First-principles data

At the MACE-MPA-0 (machine-learned potential) level, InCo$_4$Ge$_3$ in No. 146 shows an atomic volume of 13.3 A^3/atom. At the DFT (PBEsol) level, WTiO4 in Cmmm (-1% biaxial strain in the (010) plane) shows a density of states at the Fermi level of 0.606 states/eV per atom. According to r2SCAN meta-GGA, ordered MgS$_{0.6}$Se$_{0.4}$ in No. 160 (remark: doubtful: it includes the strain energy of another functional's geometry) has an enthalpy of formation of -1.58 eV atom⁻¹. In the lab, CuCl (cubic, -43m, F-43m) shows a static permittivity of 10 (unclamped). At the DFT (PBE) level, β-CuCl (remark: doubtful) shows a static dielectric constant κ of 9.0. According to PBE+D3(BJ), ordered Hf$_{0.5}$Ti$_{0.5}$S$_2$ in No. 164 (+2% biaxial strain in the (0001) plane) has an atomic volume of 20.6 A^3/atom. When unstrained PbSeO3 (P21/m) is measured, the band gap is 3.17 eV. According to PBE0@PBE, molybdomenite (PbSeO$_3$) (+0.5% uniaxial strain along [100]) has a computed minimum vertical band gap of 4.692 eV. At the HSE06@PBE level, thortveitite-type In$_2$Si$_2$O$_7$ (-2.4% uniaxial strain along [100]) shows a computed minimum vertical band gap of 4.707 eV. According to DFT-LDA, Mo$_2$Ta$_2$S$_5$Te$_3$ in No. 8 (remark: doubtful: it includes the strain energy of another functional's geometry) has an enthalpy of formation of -0.80 eV atom⁻¹. At the DFT (PBE) level, GaIn$_2$ScN$_4$ in No. 156 shows a computed minimum vertical band gap of 0.616 eV. According to DFT (PBE), Hg-1223 (Cu$_3$Ca$_2$Ba$_2$HgO$_8$) (+0.5% biaxial strain in the (001) plane) (remark: doubtful: the average over energy may be far from the value at the Fermi level itself, and can even change the other way) has a DOS within ~0.4 eV of E$_F$ of 0.155 states/eV per atom. Experimentally, ZnO (P63mc) has a highest zone-centre phonon of 552 cm⁻¹ (the silent B1 mode, at 10 K, by inelastic neutron scattering, on a single crystal). According to DFT-LDA, ZnO (+2% uniaxial strain along [1-100], other dimensions held) (remark: without LO-TO splitting) has a top zone-centre optical mode of 537 1/cm. As measured, Au (Fm-3m) has a volume of 16.96 Å³/atom (diffraction). At the PET-MAD-S 1.6 (machine-learned potential) level, Au in Im-3m shows an atomic volume of 17.8 A^3/atom. According to DFT (PBE), L11 PtCu in R-3m (+2% uniaxial strain along [0001], other dimensions held) has a mean nearest-neighbour (NN) spacing of 2.716 Å, a minimum distance from Cu to its nearest neighbors of 2.716 Å and a longest Cu–neighbour distance in the first coordination sphere of 2.736 Å. According to DFT (PBE), ordered Sn$_{0.5}$Si$_{0.5}$O$_2$ in No. 4 has a minimum distance from Si to its nearest neighbors of 1.617 Å and a longest Si–neighbour distance in the first coordination sphere of 1.644 Å. According to DFT-LDA, Si3Ge3N8 in P-6 has a computed minimum vertical band gap of 3.313 eV. According to DFT (PBE), SnPbTe$_2$ in No. 166 has an atomic volume of 34.0 A^3/atom. According to DFT (PBEsol), Sc2InN3 in I4/mmm (remark: without LO-TO splitting) has a top zone-centre optical mode of 571 1/cm. At the DFT (PBEsol) level, FeCo$_3$ in No. 12 shows an enthalpy of formation of 0.03 eV atom⁻¹. According to SevenNet-0 (machine-learned potential), LaBa$_2$PO$_6$ in No. 225 has a minimum optical phonon frequency ω$_{min}$ at the Γ point (imaginary modes negative) of 104.7 1/cm. At the PET-OMAD-S (machine-learned potential) level, Ga3AlPAs3 in Pm shows a minimum optical phonon frequency ω$_{min}$ at the Γ point (imaginary modes negative) of 66.45 1/cm. At the r2SCAN meta-GGA level, Au3TaS2Te2 in Cmm2 (-2.4% biaxial strain in the (010) plane) shows a longest Te–neighbour distance in the first coordination sphere of 2.746 Å and an out-of-plane strain normal to (010) of 1.587 %. According to DFT (PBE), NiCoHfY in No. 26 has an atomic volume of 17.8 A^3/atom. At the DFT (PBE) level, ZrHfSi$_2$O$_8$ in No. 21 (+1% uniaxial strain along [100], other dimensions held) shows a mean nearest-neighbour (NN) spacing of 1.850 Å, a minimum distance from Zr to its nearest neighbors of 2.023 Å and a longest Zr–neighbour distance in the first coordination sphere of 2.185 Å. According to DFT (PBEsol), W2Mo3 in C2/m (+1.5% uniaxial strain along [100], other dimensions held) has a DOS within ~0.2 eV of E$_F$ of 0.552 states/eV per atom, a strain-induced change in total energy of 5.172 meV per atom and an axial stress under uniaxial loading (tensile positive) of 7.262 GPa.